DFT (PBEsol) predicts that a substitutional tantalum impurity at the titanium site (Ta(Ti)) in tetragonal STO (1 out of 8) has a substitution energy of 0.60 eV.
DFT (PBEsol) predicts that a neutral titanium vacancy (V(Ti)) (next to 4 C and 2 N) in Ti₃CN₂ (I4/mmm, tetragonal) (calculated in a cell of 30 atoms) has a density of states within about 0.4 eV of the Fermi level of 0.313 states/eV per atom.
GFN1-xTB (tight binding) predicts that In3P2As (Cm) has a shear modulus (Hill average) of 21.18 GPa and a Young's modulus (Hill average) of 57.07 GPa.
DFT (PBE) predicts that WTiO₄ (Imm2, orthorhombic) has an energy of formation of -2.30 eV per atom.
Experimentally, TiGe2 (Fddd) has a volume of 15.97 Å³/atom (diffraction). DFT (PBE) predicts that C54 titanium digermanide has a volume of 16.1 Å³ per atom.
In the lab, In (I4/mmm) shows a mean surface energy of 0.6 J/m². r2SCAN+D4 predicts that the (311) surface of In (Fm-3m) (9.7 Å film) has a surface energy of 0.45 J/m².
HSE06@PBE gives a (112̄0)-oriented surface of ordered In₀.₅Ga₀.₂₅Al₀.₂₅N (P3m1, trigonal) (8.4 Å thick film) a theoretical smallest direct gap of 1.771 eV.
DFT (PBE) gives a (110)-oriented surface of Li₂PdAl (F4̄3m, cubic) (10.8 Å thick film) (remark: doubtful) a density of states within about 0.2 eV of the Fermi level of 0.389 states/eV per atom.
DFT-LDA gives ordered Sc₀.₂₅Al₀.₅In₀.₂₅N (Pmmm, orthorhombic) a mean distance from Al to its 6 nearest neighbours of 2.159 Å.
DFT (PBE) predicts that ordered W₀.₅Mo₀.₅ (Cmmm, orthorhombic) has a lattice constant a of 3.172 Å, a lattice constant b of 4.496 Å, a lattice constant c of 4.471 Å, a density of 14.57 g/cm³, a mean distance to the nearest neighbour of 2.741 Å and a shortest distance between two atoms of 2.741 Å.
In the lab, Pt (Fm-3m) shows a volume of 15.08 Å³/atom (diffraction). optB88-vdW predicts that platinum (Pt) (Fm3̄m, cubic) has a volume of 15.8 Å³ per atom.
PET-MAD-S 1.6 (machine-learned potential) predicts that ordered ZnSn₀.₅Ge₀.₅N₂ (Pc, monoclinic) has an elastic Debye temperature of 521.5 K.
DFT (PBEsol) predicts that sodium metaborate (NaBO₂) (P2₁/c, monoclinic) has a mean distance from Na to its 4 nearest neighbours of 2.313 Å.
DFT (PBEsol) predicts that the (10-10) surface of RuNi2Si6 (P-3m1) (13.3 Å film) has a surface energy of 1.56 J/m².
PBE0@PBE predicts that a (101̄1)-oriented surface of Li₂HfN₂ (P3̄m1, trigonal) (10.0 Å thick film) has an ionization potential of 4.59 eV.
HSE06 hybrid DFT gives Ta4As3P (C2) (remark: doubtful: it includes the strain energy of another functional's geometry) an energy of mixing from TaAs and TaP in the I41md structure of 12.26 meV/atom.
r2SCAN+rVV10 predicts that a substitutional sulfur impurity at the nitrogen site (S(N)) (site 2 of 2) in β-tin nitride (P6₃/m, hexagonal) (1 out of 16) (remark: doubtful: it includes the strain energy of another functional's geometry) has a substitution energy of 0.16 eV.
DFT-LDA predicts that a neutral silicon vacancy (V(Si)) in ordered Sn₀.₁₂₅Ge₀.₇₅Si₀.₁₂₅ (P3m1, trigonal) (32-atom cell, chemical potentials of the pure elements) has a defect formation energy of 1.00 eV.
DFT (PBE) gives a (0001)-oriented surface of hexagonal Ni₃Sn (6.3 Å thick film) (remark: doubtful) a density of states within about 0.2 eV of the Fermi level of 1.036 states/eV per atom.
PBE+D3(BJ) predicts that ordered In₀.₅Ga₀.₅S₀.₅Se₀.₅ (R3m, rhombohedral) has a lattice constant a of 3.802 Å and a lattice constant c of 24.17 Å.
PET-OMAD-S (machine-learned potential) predicts that a neutral selenium antisite on the sulfur site (Se(S)) in NbWSSe₃ (P3m1, trigonal) (24-atom cell, chemical potentials of the pure elements) (remark: doubtful: it includes the strain energy of another functional's geometry) has a defect formation energy of 0.35 eV.
SevenNet-l3i5 (machine-learned potential) gives SiGeN₂O (P2₁, monoclinic) a volume of 13.1 Å³ per atom.
Experiment gives TiO2 (rutile, P42/mnm) a mean surface energy of 2.2 J/m² (surface enthalpy). DFT (PBEsol) predicts that the (100) surface of rutile TiO2 (P42/mnm) (11.5 Å film) has a surface energy of 0.85 J/m².
DFT (PBE) gives ordered Cs₀.₅Rb₀.₅H₂PO₄ (Pm, monoclinic) a highest zone-centre vibration of the computed cell of 2812 cm⁻¹.
DFT (PBE) gives a substitutional tungsten impurity at the molybdenum site (W(Mo)) (site 2 of 2) in molybdenum monoarsenide (MoAs) (P6₃/mmc, hexagonal) (1 out of 16) a density of states within about 0.4 eV of the Fermi level of 0.490 states/eV per atom.
PBE+D3(BJ) gives a two-dimensional structure of Hf₃SSe₃Te₂ (Cm, monoclinic) (2-layer slab) a mean distance to the nearest neighbour of 2.659 Å, a height between the outermost atoms of 10.18 Å and a mean spacing of the layers of 6.374 Å.
DFT (PBE) predicts that a (110)-oriented surface of Ti₂MoAl (Fm3̄m, cubic) (4.4 Å thick film) (remark: doubtful: it includes the strain energy of another functional's geometry) has a surface energy of 2.10 J/m².
As measured, unstrained PbS (phase not stated) has a band gap of 0.41 eV (bulk value). r2SCAN meta-GGA predicts that PbS (I4/mmm) (under -0.5% of biaxial strain in the (001) plane) has a theoretical widest gap near the Fermi level of 0.706 eV and a theoretical gap between filled and empty levels of 0.706 eV.
r2SCAN meta-GGA gives a substitutional bromine impurity at the selenium site (Br(Se)) in ordered CaSe₀.₅Te₀.₅ (R3m, rhombohedral) (dopant: Br, 25%) (remark: doubtful) a lattice constant a of 4.848 Å, a lattice constant c of 23.70 Å, a mean distance from the doped site to its 4 nearest neighbours of 3.093 Å and a change in volume per atom of 1.264 %.
RPBE predicts that a (112̄0)-oriented surface of ordered Ga₀.₅Al₀.₅N (P3m1, trigonal) (7.9 Å thick film) has an electron affinity of 3.43 eV.
DFT-LDA predicts that the (010) surface of Cd3HgTe4 (Cm) (6.9 Å film) (remark: doubtful: it includes the strain energy of another functional's geometry) has a surface energy of 0.35 J/m².
RPBE predicts that a two-dimensional structure of InSbTe₃ (remark: doubtful) has an electron affinity of 4.35 eV.